Compound; Space group; Case; Theory; Remark; Result; expt.
hexagonal BaPt; P63/mmc; -; r2SCAN; -; lattice constant c 5.462 Å; a = 5.057, c = 5.42 Å (293 K, diffraction)
rhombohedral SrIrZnSn (11-20) surface; R3m; film thickness 6.6 Å; r2SCAN; -; surface energy per unit area 0.99 J/m^2; -
MgTaRh2; P4/mmm; (110) surface, 4.3 Å film; PBEsol; -; electronic DOS in a window of about ±0.2 eV centered on the Fermi energy 0.800 states/eV per atom; -
trigonal TlMnVBr6; P312; neutral native vanadium interstitial, vs. pure elements, 27 atoms/cell; PBEsol; -; ΔEf 1.22 eV; -
tetragonal MgPtPd2; P4/mmm; substitutional nickel impurity at the palladium site (Ni_Pd), on 1 of 16 sublattice sites; r2SCAN; -; "electronic DOS in a window of about ±0.4 eV centered on the Fermi energy 0.748 states/eV per atom; DOS spin polarization near EF -8.90 %; net μ_spin per cell 2.949 μ_B; maximum local spin moment 1.014 μ_B"; -
triclinic In2AlPAs2; P1; substitutional silicon impurity at the aluminum site (Si_Al) (next to 4 As), on 1 of 4 sublattice sites; PBEsol; doubtful; calculated largest gap near EF 0.215 eV; -
tetragonal Ba2Ca2Ag4Te3SF4; I4mm; -; SevenNet-l3i5 (machine-learned potential); -; ΔHf -1.93 eV per atom; -
monoclinic Y3BiTe2; C2/m; -; PET-OMat-S (machine-learned potential); -; frequency of the lowest Γ-point optical mode (negative values denote imaginary frequencies) 31.10 cm⁻¹; -